With r2SCAN meta-GGA, we obtain for CsBe4As3 (P4/mmm) (+3% uniaxial strain along [001], other dimensions held) a directionally averaged hole effective mass (harmonic mean) of 0.287 m₀, an E$_{strain}$ of 3.898 meV/atom and a uniaxial stress (tension positive) of 2.205 GPa.
Experiment gives unstrained SiO2 (P3221) a volume of 12.56 Å³/atom (298 K, diffraction). With HSE06 hybrid DFT, we obtain for SiO$_{2}$ (P6$_{3}$22) (-1% uniaxial strain along [1-100]) a cell volume per atom of 15.8 Å³/atom.
With DFT (PBEsol), we obtain for a sheet of ScGeBiTe$_{4}$ (+1.5% biaxial strain in its plane) a calculated bandgap of 0.83 eV.
Calculations on MgHg$_{3}$Se$_{3}$Te (P3m1) (-1.5% biaxial strain in the (11-20) plane) with DFT (PBEsol) yield a cell volume per atom of 29.3 Å³/atom.
Calculations on Pt$_{2}$RuAl$_{4}$ (R3m) (on the lattice of Ni2RuAl4) with r²SCAN+rVV10 (remark: doubtful: the average over energy may be far from the value at the Fermi level itself, and can even change the other way) yield an average DOS within approximately ±0.2 eV of the Fermi level of 0.510 states/eV per atom.
Calculations on Zn3SiS2F6 (P-3m1) with HSE06+D3 yield a cell volume per atom of 16.3 Å³/atom.
With SevenNet-0+D3(BJ) (machine-learned potential), we obtain for Pb2ZnO3 (P-3m1) (remark: doubtful: the cell is unstable against strain in DFT) an elastic stiffness c11 of 96.23 GPa, an elastic stiffness c12 of 128.1 GPa, an elastic stiffness c13 of 88.05 GPa, an elastic stiffness c33 of 184.7 GPa and an elastic stiffness c44 of 42.24 GPa.
Calculations on Ta$_{4}$RhSn (I422) with optB86b-vdW yield an E$_{form}$ of 0.01 eV per atom.
With SOGGA, we obtain for Mn2Co3Si (P63/mmc) an average DOS within approximately ±0.4 eV of the Fermi level of 1.218 states/eV per atom, a spin polarization near E$_{F}$ of -22.39 % and a highest spin moment of any atom of 3.130 μ_B.
With HSE06 hybrid DFT, we obtain for CdSnZn$_{2}$O$_{4}$ (P2/m) a calculated minimum vertical band gap of 1.852 eV.
Calculations on Ta$_{5}$Nb$_{5}$Mn$_{2}$ (Pmm2) (Pmm2 order with 52% unlike pairs) with MACE-MPA-0 (machine-learned potential) yield an E$_{form}$ of -0.02 eV per atom.
With r²SCAN+rVV10, we obtain for Cu$_{4}$InSn$_{2}$Sb (Pmm2) an average DOS within approximately ±0.2 eV of the Fermi level of 0.320 states/eV per atom.
Calculations on AuS (P21/c) with MACE-MPA-0 (machine-learned potential) (remark: doubtful: it includes the strain energy of another functional's geometry) yield an E$_{form}$ of 0.02 eV per atom.
Calculations on MnZnS$_{2}$ (P3m1) (spins alternating (10-11) planes) with DFT (PBEsol) yield a cell volume per atom of 19.5 Å³/atom.
With r2SCAN meta-GGA, we obtain for Hf$_{3}$TiC$_{2}$S$_{2}$ (P$\bar{3}$m1) (+2.4% biaxial strain in the (0001) plane) a strain component in the direction normal to (0001) of -1.405 %.
With rVV10, we obtain for C$_{8}$H$_{20}$AuF$_{6}$N$_{4}$P (C2/m) (at 4 GPa) (remark: doubtful) an electron effective mass of 1.52 m₀.
Calculations on PbSnTe$_{2}$ (Pmmm) with HSE06 hybrid DFT yield a density of 7.238 g/cc, an average nearest-neighbor distance of 3.195 angstrom, a unit cell dimension a of 4.548 angstrom, a b lattice parameter of 6.433 angstrom and a unit-cell edge length c of 13.67 angstrom.
With r2SCAN meta-GGA, we obtain for InBNP (C2/m) an electron effective mass of 0.50 m₀.
With HSE06 hybrid DFT, we obtain for Mg2PbCl6 (P-31m) (-1.5% biaxial strain in the (0001) plane) a strain component in the direction normal to (0001) of 1.788 %.
With HSE06 hybrid DFT, we obtain for Ti$_{4}$S$_{6}$SeTe (P3m1) a calculated bandgap of 0.00 eV.
With PET-OMat-S (machine-learned potential), we obtain for NpPt (Cmcm) (+3% biaxial strain in the (001) plane, other dimensions held) a lowest Γ-point phonon frequency excluding acoustic modes (imaginary reported as negative) of 48.13 1/cm.
With DFT (PBEsol), we obtain for InLu$_{5}$N$_{6}$ (C2/m) (on the lattice of LaLu5N6) a calculated minimum vertical band gap of 1.406 eV.
Calculations on PdZnO$_{2}$ (R$\bar{3}$m) (+1.8% shear strain between [1-100] and [0001]) with SCAN+rVV10 yield an average DOS within approximately ±0.2 eV of the Fermi level of 0.654 states/eV per atom and a Fermi-surface average of v$_{F}$ of 3.848 10⁵ m/s.
With MACE-MPA-0 (machine-learned potential), we obtain for MnIr2Sn4 (R-3m) (remark: not the ground state) a cell volume per atom of 19.9 Å³/atom.